Calculations on Ga₇PBi₆ (#119) with DFT-r2SCAN yield a V/N of 30 Å³ per atom.

Calculations on Hf₂GeTiO₈ (#65) with N12 yield a V/N of 11 Å³ per atom.

With DFT-PBEsol, we obtain for Ba₂PtO₄ (#65) a V/N of 19 Å³ per atom.

Calculations on Pd₃Al₂ (#139) with PET-OMat-S (machine-learned potential) yield a V/N of 15 Å³ per atom.

With rev-vdW-DF2, we obtain for HgZn₄S₅ (#119) a V/N of 21 Å³ per atom.

With optPBE-vdW, we obtain for Cu2Sc2STe3 (C2) a V/N of 24 Å³ per atom.

With rMS-RPBEl, we obtain for Pd₂Tl₃ (#164) a V/N of 22 Å³ per atom.

With PET-OMat-S (machine-learned potential), we obtain for Fe3Pt2Pd (P4/mmm) a V/N of 14 Å³ per atom.

With DFT-r2SCAN, we obtain for CsNa₂Au₃ (#123) a V/N of 26 Å³ per atom.

With rVV10, we obtain for WTiS₂Se₂ (#160) a V/N of 20 Å³ per atom.

Calculations on ZnGe (Cmc21) with PET-OMAD-S (machine-learned potential) yield a V/N of 20 Å³ per atom.

With HISS, we obtain for Ti₄RuPd (#123) (biaxially strained by -2% in the (001) plane) a V/N of 15 Å³ per atom.

With DFT-r2SCAN, we obtain for Ti₆PdIn (#200) a V/N of 17 Å³ per atom.

Calculations on HfTe (#109) with MS-B86bl yield a V/N of 23 Å³ per atom.

With DFT-r2SCAN, we obtain for Mg₂Cd₃S₃Te₂ (#160) (uniaxially strained by +0.8% along [112̄0]) a V/N of 28 Å³ per atom.

Calculations on Zn₃S₂Te (#119) with r²SCAN-L yield a V/N of 22 Å³ per atom.

Calculations on InGeGaTe₃ (#107) (biaxially strained by -1% in the (100) plane) with DFT-r2SCAN yield a V/N of 28 Å³ per atom.

Calculations on TaNbWRu₃ (#6) with PET-OMat-S (machine-learned potential) yield a V/N of 16 Å³ per atom.

Calculations on Zr6In3C2As (Cm) with DFT-PBEsol yield a V/N of 19 Å³ per atom.

Calculations on beta-Y₂NCl₃ (#12) with r²SCAN+D3(BJ)-ATM yield a V/N of 22 Å³ per atom. Experimentally, Y2NCl3 (C2/m) has a volume of 21.86 Å³/atom (diffraction).

Calculations on cubic perovskite BaFeO₃ (biaxially strained by +2.4% in the (111) plane) with DFT-HSE06 yield a V/N of 13 Å³ per atom. Experimentally, unstrained BaFeO3 (R3m) has a volume of 13.08 Å³/atom (293 K, diffraction).

Calculations on K₄CdP₂ (#166) with DFT-r2SCAN yield a V/N of 36 Å³ per atom.

With DFT-r2SCAN, we obtain for AlGe₂Sb (#122) (biaxially strained by -0.8% in the (001) plane) a V/N of 26 Å³ per atom.

With DFT-HSE06, we obtain for AlVGe (#129) a V/N of 15 Å³ per atom.

Calculations on Cs₂RbTlCl₄ (#139) with r²SCAN+D3(BJ)-ATM yield a V/N of 38 Å³ per atom.

With DFT-PBEsol, we obtain for CsRbK₂Cd₄As₄ (#12) (uniaxially strained by +2.4% along [001]) a V/N of 31 Å³ per atom.

Calculations on Sr₂CaPbTe₄ (#10) with DFT-PBEsol yield a V/N of 34 Å³ per atom.

Calculations on ZrAl₂ (zirconium dialuminide) (#191) with SevenNet-0 (machine-learned potential) yield a V/N of 18 Å³ per atom.

With vdW-DF-C09, we obtain for BaZrP₂ (#166) a V/N of 24 Å³ per atom.

Calculations on In2NP (P3m1) (at 1.5 GPa) with DFT-r2SCAN yield a V/N of 20 Å³ per atom.

With DFT (LDA), we obtain for TiCu₃ (#123) (remark: doubtful) a V/N of 12 Å³ per atom.

With PET-OMat-S (machine-learned potential), we obtain for Ca₂Pt₃Cu (#166) a V/N of 18 Å³ per atom.